Computed values

formula	space group	system	functional	remark	result	lab value
W	Fm-3m, No. 225	-	SevenNet-l3i5 (machine-learned potential)	doubtful: the cell is unstable against strain in DFT	elastic constant C11 162.8 GPa; elastic constant C12 232.1 GPa; elastic constant C44 52.23 GPa	-
wurtzite AlP	P6_3mc, No. 186	-	GGA-PBE	-	lowest zone-centre optic mode frequency (negative when imaginary) 105.0 cm-1	-
Cu2Co3	P-3m1, No. 164	-	MACE-MPA-0 (machine-learned potential)	-	mean atomic volume 11 Å^3/atom	-
beta-Ti	-	-	GGA-PBEsol	-	mean atomic volume 17 Å^3/atom	volume = 17.68 Å³/atom (298 K, diffraction)
VSSe	P3m1, No. 156	-2% biaxial strain in the (0001) plane	PBE+D3(BJ)	-	lattice parameter a 3.147 Å; unit-cell edge length c 24.20 Å; calculated density 5.181 g cm⁻³; mean nearest-neighbour distance 2.381 Å; shortest S–neighbor distance in the first coordination shell 2.313 Å; largest S–ligand distance in the first coordination shell 2.342 Å	-
AlScRb6O6	Cm, No. 8	-	LDA	-	electron band mass 0.42 mₑ	-
SnZrS4	P-3m1, No. 164	-	r²SCAN	doubtful: it includes the strain energy of another functional's geometry	ΔE_f -1.2 eV/atom	-
Cs3AlO3	P21/c	+1.5% shear strain between [100] and [010]	GGA-PBEsol	doubtful	harmonic mean of the directional hole effective masses 5.657 mₑ	-
SnPbLa2O6	R-3, No. 148	on the lattice of La2PbTiO6	r²SCAN+rVV10	-	calculated band gap 2.0 eV	-
MgSiV2O8	Amm2, No. 38	-	LDA	-	ΔE_f -2.5 eV/atom	-
MnMoO4	Cmmm, No. 65	-	GGA-PBEsol	-	magnetization M 0.4 μ_B/atom	-
cubic BiLi3	Fm-3m, No. 225	-	GGA-PBEsol	-	ΔE_f -0.6 eV/atom	formation enthalpy = -230 kJ/mol
Zn4Cd3S4Se3	R3m, No. 160	-	Stillinger-Weber (force field)	-	mean atomic volume 23 Å^3/atom	-
Ruddlesden-Popper ZrSr2O4	I4/mmm, No. 139	-	GLLB-SC	-	calculated band gap 6.2 eV	-
BiPtY	F-43m, No. 216	-3% biaxial strain in the (111) plane	GGA-PBEsol	without LO-TO splitting	ω_max(Γ) 177 cm-1	-
TaNbN2	I41/amd	-	GGA-PBEsol	-	mean density of states in a window of roughly ±0.2 eV centred on E_F 0.422 states/eV per atom	-
Pd2GeSi	Cm	-	GGA-PBEsol	doubtful: it includes the strain energy of another functional's geometry	ΔE_f -0.5 eV/atom	-
In2ScYN4	P2/m, No. 10	-	r²SCAN	-	calculated min. direct gap 2.693 eV	-
Co3Eu3Sb4	I-43d, No. 220	-	PBE+U	-	calculated band gap on the k-point mesh, which may exceed the true gap (0 if below 0.1 eV) 0.00 eV	-
SnTaS3Te	P3m1, No. 156	-	optB88-vdW	-	mean density of states in a window of roughly ±0.2 eV centred on E_F 0.505 states/eV per atom	-
BiTiO3	Pm-3m, No. 221	-	r²SCAN	without LO-TO splitting	ω_max(Γ) 527 cm-1	-
CuScS2	P3m1, No. 156	at 1.5 GPa	GGA-PBE	-	mean atomic volume 18 Å^3/atom	CuScS2 (P3m1) at ambient pressure: volume = 18.40 Å³/atom (diffraction)
L12 Pt3Ga	Pm-3m	+4.5% uniaxial strain along [001]	revTPSS	-	mean atomic volume 15 Å^3/atom	unstrained Pt3Ga (P4/mbm): volume = 14.76 Å³/atom (diffraction)
LiH	Fm-3m, No. 225	+3% uniaxial strain along [110], other dimensions held	GGA-PBE	-	mean nearest-neighbour distance 1.999 Å; shortest H–neighbor distance in the first coordination shell 1.999 Å; largest H–ligand distance in the first coordination shell 2.029 Å	-
ordered Zr0.5Ti0.5O2	Cm, No. 8	-	GGA-PBEsol	-	shortest O–neighbor distance in the first coordination shell 1.740 Å; largest O–ligand distance in the first coordination shell 2.289 Å	-
SnNbSe4	-	freestanding sheet, on the lattice of NbSnS4	GGA-PBEsol	-	mean nearest-neighbour distance 2.591 Å; vertical distance between the top and bottom atoms 3.265 Å; ⟨d_NN⟩ (Se site, 3-fold coordination) 2.634 Å	-
MoHfO5	C2, No. 5	at 4 GPa	GGA-PBEsol	-	mean atomic volume 12 Å^3/atom	-
CuRu2LiO6	R32, No. 155	-	GGA-PBE	-	calculated band gap 0.0 eV	-
MgBr2	P63/mmc	-	HSE06@PBE	-	calculated band gap 3.5 eV	MgBr2 (P-3m1): band gap = 8.2 eV
NbZrCl6	Fm-3m, No. 225	-	GGA-PBEsol	-	mean atomic volume 29 Å^3/atom	-
Cu8NiSb3	I-4m2, No. 119	+1% uniaxial strain along [001]	GGA-PBEsol	-	mean density of states in a window of roughly ±0.4 eV centred on E_F 0.375 states/eV per atom; ΔE vs. the undeformed cell 0.363 meV/atom; uniaxial stress (+ tensile, − compressive) 1.115 GPa	-
Co2LiF7	C2/c, No. 15	-	r²SCAN	-	magnetization M 0.0 μ_B/atom	-